First-principles data

GePS (space group C2/m) was studied in rev-vdW-DF2, where its mean atomic volume equals 22.1 Å^3/atom.
Within PBEsol, CdZnTe2 (space group R3m) (-1% (0001) biaxial strain) is found to have a mean atomic volume of 30.4 Å^3/atom.
Na3CrH6 (space group C2/m) (-0.5% (001) biaxial strain) was studied in r2SCAN, where its mean atomic volume equals 11.0 Å^3/atom.
Ca4BiS2Cl (space group I4/mmm) was studied in r2SCAN, where its mean atomic volume equals 26.6 Å^3/atom.
Within HSE06, MgCdH4F8 (space group F222) is found to have a mean atomic volume of 9.5 Å^3/atom.
monoclinic AgCNS (ε_[100] = -1.5%, uniaxial) was studied in PBEsol (remark: doubtful: it relaxed to a cell whose proportions differ from the given one's by over 8%), where its mean atomic volume equals 17.2 Å^3/atom. As measured, unstrained AgCNS (C2/c) has a volume of 17.71 Å³/atom (diffraction).
Ti3MoN4 (space group R-3m) (+3% (0001) biaxial strain) was studied in GFN1-xTB (tight binding), where its mean atomic volume equals 10.0 Å^3/atom.
Pt3Al (space group Pm-3m) was studied in vdW-DF3-opt2, where its mean atomic volume equals 14.8 Å^3/atom.
Sr3Sc2ZrO9 (space group P-3m1) was studied in PBEsol, where its mean atomic volume equals 13.8 Å^3/atom.
Within PBEsol, Al2CS (space group P-4m2) is found to have a mean atomic volume of 15.2 Å^3/atom.
2H-ZnSe was studied in PBEsol, where its mean atomic volume equals 22.4 Å^3/atom. In experiments on it, the volume is 22.39 Å³/atom (diffraction).
WMoSe4 (space group P-6m2) (P-6m2 atomic arrangement with 50% mixed pairs) was studied in HSE06+D3, where its mean atomic volume equals 20.3 Å^3/atom.
Within PET-OMat-S (machine-learned potential), W2CoPt9 (space group P4/mmm) is found to have a mean atomic volume of 15.3 Å^3/atom.
ilmenite-type LiNbO3 (space group R-3) was studied in SevenNet-0 (machine-learned potential), where its mean atomic volume equals 11.7 Å^3/atom. In experiments on it, the volume is 11.26 Å³/atom (diffraction).
Co3Pd2Ni (space group Imma) was studied in PBEsol (remark: doubtful: it relaxed to a cell whose proportions differ from the given one's by over 8%), where its mean atomic volume equals 12.0 Å^3/atom.
Mg4Zn2STe5 (space group P3m1) was studied in HSE06, where its mean atomic volume equals 23.9 Å^3/atom.